First-principles data

compound; symmetry; case; theory; remark; result; experiment
Sn₃PbSe₄; Pm3̄m; germanium dopant on a lead site, 1 in every 4 substituted; r2SCAN; -; calculated HOMO-LUMO gap 0.000 eV; -
Mg₃ZnSe₂S₂; P4/mmm; -; SCAN; doubtful; electronic density of states near the Fermi level (within about 0.4 eV) 0.023 states/eV per atom; -
SiGe₂N₄; P2₁/m; (0 1 0) slab, 6.0-Å-thick slab; PBE0@PBE; -; calculated E_g 3.44 eV; -
2H-GaAs; -; (112̄0) slab, 10.2-Å-thick slab; r2SCAN+D4; -; ionisation energy 5.35 eV; GaAs (F-43m): ionisation energy = 5.47 eV (vacuum-cleaved surface)
Mg₄Se₃Te; Cm; -; TASK; doubtful; directionally averaged hole effective mass (harmonic mean) 0.741 m_0; -
Ba₂LaTaO₆; R3̄; neutral oxygen-site vacancy, 40-atom supercell, referenced to the pure elements; PBEsol; -; defect formation enthalpy ΔH_f 6.44 eV; -
GaAlO₃; R3c; (112̄0) slab, 7.4-Å-thick slab; PBE+D3; -; ionisation energy 6.99 eV; -
LiInTe₂; P3m1; (112̄0) slab, 6.8-Å-thick slab; PBEsol; -; ionisation energy 5.44 eV; -
SiCO₄; C222₁; gallium dopant on a carbon site, 1 in every 4 substituted; PBE; doubtful: it includes the strain energy of another functional's geometry; substitutional energy 0.39 eV; -
AgAl₃; P6̄m2; (112̄0) slab, 10.1-Å-thick slab; r2SCAN; -; E_vac − E_F 4.17 eV; -
LiF; Fm-3m; Zn substituting for Li, 1 in 27; PBEsol; -; "unit cell dimension a 4.061 Å; average bond length at the dopant site (6 nearest neighbors) 2.213 Å; atomic volume change ΔΩ/Ω_0 4.004 %"; -
Sn4PbGe3Se8; -; sheet; LDA; doubtful; ionisation energy 4.44 eV; -
SnGe2SeTe2; P3m1; Br substituting for Se, 1 in 4; PBE; -; "calculated largest energy gap near the Fermi level 0.529 eV; calculated HOMO-LUMO gap 0.000 eV"; -
stishovite (SiO2); P42/mnm; (100) surface, 16.9 Å film; LDA; -; calculated direct band gap 4.493 eV; bulk SiO2 (P42/mnm): optical gap = 8.75 eV (single crystal, 290 K, optical absorption threshold)
zincblende SiGe; -; -; PBEsol; -; calculated E_g 0.46 eV; Si0.5Ge0.5 (alloy, amorphous): optical gap = 1.43 eV (film, hydrogenated a-Si,Ge:H, about 50 at.% Ge, magnetron sputtered, Tauc plot)
LiPd₄AgAl₂; R3̄m; copper dopant on a silver site, 1 in every 4 substituted; PBEsol; -; "unit cell dimension a 4.267 Å; lattice parameter c 21.09 Å; average bond length at the dopant site (14 nearest neighbors) 2.784 Å; atomic volume change ΔΩ/Ω_0 -1.264 %"; -